| Formula | Symmetry | System | Method | Volume [Å³/atom] | experiment |
|---|---|---|---|---|---|
| Ga5P2As3 | Imm2 | - | GFN1-xTB (tight binding) | 23.3 | - |
| InAs (indium monoarsenide) | P6₃/mmc | - | optB88-vdW | 24.3 | InAs (F-43m): volume 27.79 Å³/atom (diffraction) |
| maldonite (Au₂Bi) | - | under 0.5 GPa pressure | PET-OMAD-S (machine-learned potential) | 20.7 | Au2Bi (Fd-3m) at ambient pressure: volume 20.87 Å³/atom (diffraction) |
| Cu₄Al₃ | C2/m | +2% biaxial strain parallel to (001) | PET-OMat-S (machine-learned potential) | 13.3 | - |
| WSSe | P6̄m2 | - | PBE+D3(BJ) | 18.6 | - |
| BeMg₃Hg₃S₇ | R3m | +1.5% biaxial strain parallel to (0001) | PET-OMAD-S (machine-learned potential) | 22.8 | - |
| TiCu | R3̄m | - | PBE | 14.6 | TiCu (P4/mmm): volume 14.08 Å³/atom (diffraction) |
| HfSSe | P2/m | +3% biaxial strain parallel to (100) | LDA | 23.0 | - |
| Fe2Co3Ni3 | P-4m2 | - | PBE | 11.1 | - |
| Ga₂SeS | P6̄m2 | - | PBE+D3(BJ) | 23.2 | - |
| MoPb2 | P6422 | -1.5% uniaxial strain along [1-100] | LDA | 21.2 | - |
| NbSi₄C₅ | Imm2 | - | GFN1-xTB (tight binding) | 11.8 | - |
| InGaSe2 | P63mc | - | SevenNet-l3i5+D3(BJ) (machine-learned potential) | 27.0 | - |
| La₂NiO₄ | Fmmm | -2.4% biaxial strain parallel to (110) | PBEsol | 12.7 | unstrained La2NiO4 (Cmce): volume 13.44 Å³/atom (diffraction) |
| rock-salt ScN | Fm-3m | - | SCAN | 11.3 | volume 11.46 Å³/atom (diffraction) |
| InBi (indium monobismuthide) | Fm3̄m | - | PBEsol | 29.9 | InBi (P4/nmm): volume 29.88 Å³/atom (diffraction) |
| Sn₂SSe | R3̄m | - | PBEsol | 24.9 | - |
| BaSrInBiSe6 | F-43m | - | MACE-MPA-0 (machine-learned potential) | 32.2 | - |
| MgReS₄ | P2/m | - | PBEsol | 17.4 | - |
| Cd₂SSe | P3m1 | - | PBEsol | 26.5 | - |
| ReIrCu₂N₆ | R3̄ | under 16 GPa pressure | PBEsol | 9.5 | - |
| SnSiSe4 | C2 | - | PBEsol | 30.6 | - |
| γ-Nb₄N₃ | I4/mmm | -1.6% biaxial strain parallel to (001) | LDA | 11.1 | - |
| galena (lead monosulfide) | - | +4.5% axial strain in the [110] direction | PBE | 27.6 | unstrained PbS (Fm-3m): volume 25.86 Å³/atom (120 K, diffraction) |